First-principles data

Calculations on Ca₂FeN₂ in C2/m with DFT-PBEsol (remark: not the ground state) yield a ΔHf of -0.82 eV per atom. With DD-RSH-CAM, we obtain for KAgC2N2 in R-3m (-1% uniaxial strain along [1-100]) a calculated band gap of 7.12 eV. Calculations on AgC2N3 in Cmcm with hybrid DFT (HSE06) (remark: doubtful) yield a hole eff. mass (directional harmonic avg.) of 1.120 m_0. Calculations on Ti₅Al₂C₃ in R-3m ((11-20) plane strained biaxially by +2%) with HSE12 yield a calculated band gap of 0.00 eV. Calculations on WNi₂Si₂ in I4/mmm with DFT (LDA) (remark: doubtful: it includes the strain energy of another functional's geometry) yield a ΔHf of -0.29 eV per atom. With DFT-PBEsol, we obtain for Sr₃NiNb₂O₉ in P-3m1 (remark: doubtful) a hole eff. mass (directional harmonic avg.) of 1.137 m_0. Calculations on B₇NP₆ in I-4m2 with GFN1-xTB (tight binding) yield a bulk modulus of 176 GPa. With DFT (r2SCAN), we obtain for CsAsCl₆ in F-43m (in the CsVCl₆ lattice) a calculated minimum direct band gap of 1.267 eV. Calculations on Pb₃Mg₂Se₅ in R-3m ((11-20)-plane biaxial strain: +2%, cell clamped out of plane) with hybrid DFT (HSE06) yield a calculated minimum direct band gap of 1.178 eV, a total energy per atom referenced to zero strain of 7.856 meV atom⁻¹ and an average in-plane stress (σxx + σyy)/2 (tensile > 0) of 2.380 GPa. With DFT (r2SCAN), we obtain for K₂MnCl₄Br₂ in I4/mmm (+1.2% [001] uniaxial strain) (remark: doubtful) a hole eff. mass (directional harmonic avg.) of 1.207 m_0. With HSEsol, we obtain for MgCd₂ZnS₄ in P-42m (in the MgCd₂ZnSe₄ lattice) a calculated minimum direct band gap of 2.321 eV. Calculations on In₂Al₂PAs₃ in Cmm2 ((001) plane strained biaxially by +1.5%) with DFT-PBEsol yield a calculated minimum direct band gap of 0.782 eV. Calculations on UPt₂In in I4/mmm ((001)-plane biaxial strain: +3%, cell clamped out of plane) with DFT (r2SCAN) yield a near-Fermi-level density of states (DOS, window half-width ≈ 0.4 eV) of 0.936 states/eV per atom, a highest spin moment of any atom of 2.296 Bohr magnetons, a total energy per atom referenced to zero strain of 30.57 meV atom⁻¹ and an average in-plane stress (σxx + σyy)/2 (tensile > 0) of 7.657 GPa. Calculations on BaSc₂S₄O₁₂ in P-1 (in the BaSc₂Se₄O₁₂ lattice) with hybrid DFT (HSE06) yield a mean nearest-neighbour distance of 1.652 Å and an average S-site bond length (3 nearest neighbors) of 1.527 Å. With AM05, we obtain for Hf₄Zr₄Mo₃WIr₄ in P-43m ((001)-plane biaxial strain: +3%, cell clamped out of plane) a near-Fermi-level density of states (DOS, window half-width ≈ 0.4 eV) of 0.903 states/eV per atom. With DFT-PBEsol, we obtain for AuCo2Sn2 in Pmma a ΔHf of -0.13 eV per atom. With hybrid DFT (HSE06), we obtain for PdCu₂Sn₄ in C2/m a mean atomic volume of 20.1 Å^3/atom. With r2SCAN+D3(BJ), we obtain for Hf₃PtS₂Se₆ in P2/m a hole eff. mass (directional harmonic avg.) of 0.270 m_0. Calculations on MgNbFe₂ in Fm-3m with AM05 yield a mean atomic volume of 13.3 Å^3/atom. Calculations on In2Ga2S5Se in C2 with PET-OMat-S+D3(BJ) (machine-learned potential) yield a mean atomic volume of 20.7 Å^3/atom. Calculations on Al₅AgSeS₇ in R3m with DFT (r2SCAN) yield a hole eff. mass (directional harmonic avg.) of 0.991 m_0. Calculations on MnRhCoGe in F-43m with hybrid DFT (HSE06) yield a calculated band gap of 0.00 eV. With DFT (r2SCAN), we obtain for Sc₄P₃Bi in Pm-3m a ΔHf of -1.34 eV per atom. With DFT-PBEsol, we obtain for Sr3Zn in P4/mmm (+2% biaxial strain in the (001) plane) a calculated band gap of 0.00 eV. In experiments on unstrained GaSe (P63/mmc), the smallest direct gap is 1.97 eV (powder, diffuse reflectance). With B3LYP, we obtain for beta-GaSe in P63/mmc (-1% uniaxial strain along [0001]) a calculated minimum direct band gap of 2.128 eV and a median of the optical transition energies of 5.927 eV. With DFT (LDA), we obtain for CsInVCl₆ in P312 (up-down-up-down spin configuration) a highest spin moment of any atom of 2.564 Bohr magnetons and an energy with respect to the calculation started from parallel spins of 0.008 meV per V atom. With DFT-PBEsol, we obtain for L10 AuAg in P4/mmm a near-Fermi-level density of states (DOS, window half-width ≈ 0.2 eV) of 0.291 states/eV per atom and an average Fermi velocity of 12.12 10⁵ m/s. Calculations on zincblende Sn₀.₅Ge₀.₅ with DFT (r2SCAN) yield a unit-cell parameter a of 6.128 Å, a D_calc of 5.523 g/cm³ and a mean nearest-neighbour distance of 2.653 Å. Experimentally, unstrained FeB (Pnma) has a volume of 8.23 Å³/atom (300 K, diffraction). Calculations on FeB in P-6m2 (-0.75% [1-100] uniaxial strain) with MACE-MPA-0 (machine-learned potential) yield a mean atomic volume of 8.3 Å^3/atom. With DFT (r2SCAN), we obtain for ZrCrAs in Pnma a speed of sound (shear waves, polycrystal) of 3.432 km/s and a Debye characteristic temperature from elastic data of 441.7 K. With DFT-PBEsol, we obtain for MgTlO₆I in P312 (remark: without LO-TO splitting) a highest phonon wavenumber at q = 0 (without LO–TO splitting) of 680 cm-1. In the lab, LaAsO4 (I41/a) shows a = 5.169 Å (X-ray diffraction). With hybrid DFT (HSE06), we obtain for LaAsO4 in I41/a a D_calc of 5.785 g/cm³, a mean nearest-neighbour distance of 1.832 Å, a unit-cell parameter a of 5.187 Å, a cell parameter along the c axis of 11.86 Å and an average As-site bond length (4 nearest neighbors) of 1.698 Å.